| formula | symmetry | functional | result | measured |
|---|---|---|---|---|
| KUO3 | Pm-3m | r2SCAN meta-GGA | shear modulus 72 GPa; Young's modulus 185 GPa | - |
| MnAsO2(OH) | Cc, monoclinic | BEEF-vdW | calculated least direct gap 1.98 eV | - |
| LiLaTiO4 | P4/nmm | HSE06 hybrid DFT | calculated least direct gap 4.16 eV; density 5.02 g/cm³; energy above competing phases 25 meV/atom | - |
| Ta2ReB6 | P-6m2, hexagonal | DFT (PBE) | density 11.77 g/cm³; energy above competing phases 27 meV/atom; cohesive energy 7.40 eV/atom; states at Fermi level 0.18 per eV per atom | - |
| K4Ta3NbO12 | Im-3m, cubic | HSE06 hybrid DFT | calculated band gap 3.35 eV | - |
| Pa2RhSb4 | P-4m2 | r2SCAN+rVV10 | density 10.06 g/cm³; energy above competing phases 13 meV/atom; cohesive energy 5.11 eV/atom; states at Fermi level 0.40 per eV per atom | - |
| MoPt2 | Immm, orthorhombic | DFT (PBE) | energy of formation -0.37 eV/atom | - |
| La3AcN2Te3 | Cm, monoclinic | r2SCANh | calculated least direct gap 1.48 eV; density 6.74 g/cm³; energy above competing phases 61 meV/atom | - |
| Ti2MnSi6 | C222, orthorhombic | r2SCAN meta-GGA | largest atomic moment 2.27 μB; magnetisation 0.18 T; size of the spin polarisation at Fermi level 19 %; lead of parallel spins over the best other order 0.0 meV per magnetic atom | - |
| LaCoC2 | Amm2, orthorhombic | r2SCAN meta-GGA | density 6.77 g/cm³; energy above competing phases 21 meV/atom; cohesive energy 6.26 eV/atom; states at Fermi level 0.30 per eV per atom | - |
| K4MnTe2Cl2 | P4_2/mmc, tetragonal | r2SCAN+rVV10 | density 2.97 g/cm³; energy above competing phases 30 meV/atom; cohesive energy 3.23 eV/atom | - |
| ZrRuSi | P-62m, hexagonal | r2SCAN meta-GGA | volume 15.9 Å³/atom | volume = 15.78 Å³/atom (diffraction) |